Task: estimate the PET-OMat-S+D3(BJ) (machine-learned potential) result for Mg$_{3}$As$_{2}$ (space group Pn$\bar{3}$m) ((001) plane strained biaxially by +2.4%) (remark: without LO-TO splitting).
Answer: highest zone-center phonon 360 cm⁻¹

Task: estimate the PBE+D3(BJ) result for CdHgS$_{2}$ (space group R3m).
Answer: lowest optical phonon at the zone centre (negative if imaginary) 26.71 cm⁻¹

Q: What does DFT-PBE give for chalcopyrite AgAlSe$_{2}$?
A: The bulk modulus is 56 GPa.

Task: estimate the DFT-PBE result for SnSe$_{2}$ (space group Pa$\bar{3}$) (remark: doubtful: the cell is unstable against strain in DFT).
Answer: elastic constant C11 39.93 GPa, elastic constant C12 49.72 GPa, elastic constant C44 15.84 GPa, shear modulus (Hill average) 3.85 GPa, Young's modulus (Hill average) 11.15 GPa and Poisson's ratio (Hill average) 0.447

Q: What does HSEsol give for alpha-BiFeO$_{3}$?
A: The calculated band gap is 3.30 eV.

Q: What does DFT-PBE give for Heusler AuCuZn2 (space group Fm-3m) (-2% uniaxial strain along [111]) (remark: doubtful)?
A: The mean transverse strain is 0.645 %.

Q: What does PBE+D3(BJ) give for Sn$_{4}$Se$_{3}$S$_{5}$ (space group Cm)?
A: The mean distance from the Sn site to its 6 nearest neighbours is 2.638 Å.

Q: What does DFT-PBEsol give for Mn$_{2}$SbCd (space group P$\bar{6}$m2)?
A: The magnetic moment is 1.82 μB per atom.

Q: What does PET-OMat-S (machine-learned potential) give for RbAu$_{3}$BrICl$_{2}$ (space group P4/mmm) (remark: doubtful: it relaxed to a cell whose proportions differ from the given one's by over 8%)?
A: The lowest optical phonon at the zone centre (negative if imaginary) is -90.98 cm⁻¹.

Q: What does DFT-PBEsol give for Sr$_{3}$Ru$_{2}$O$_{5}$Br$_{2}$ (space group I4/mmm)?
A: The formation energy is -1.84 eV per atom.

Task: estimate the EAM (force field) result for L12 PtFe$_{3}$ (space group Pm$\bar{3}$m) (remark: without LO-TO splitting).
Answer: highest zone-center phonon 262 cm⁻¹

Task: estimate the MACE-MPA-0 (machine-learned potential) result for PtCo$_{2}$Ni (space group P3m1) (ε_[1$\bar{1}$00] = -2.4%, uniaxial).
Answer: energy relative to the unstrained cell 6.206 meV/atom and uniaxial stress, positive in tension -6.619 GPa

Q: What does DFT-PBEsol give for Ni$_{2}$GeTi (space group Pmmn)?
A: The density of states within about 0.2 eV of the Fermi level is 0.525 states/eV per atom.

Task: estimate the DFT-PBE result for In$_{5}$P$_{3}$As$_{2}$ (space group R3m) ((0001) plane strained biaxially by -1.2%).
Answer: calculated smallest direct gap 0.341 eV
Experimentally, In5P3As2 (alloy, F-43m) has a band gap of 0.93 eV (film, 4 K, photoluminescence).

Q: What does DFT-PBEsol give for B31 NiSi?
A: The volume is 11.8 Å³ per atom.
When it is measured, the volume is 12.15 Å³/atom (diffraction).

Task: estimate the vdW-DF-cx result for SnGe$_{3}$Se$_{4}$ (space group Cm).
Answer: volume 24.5 Å³ per atom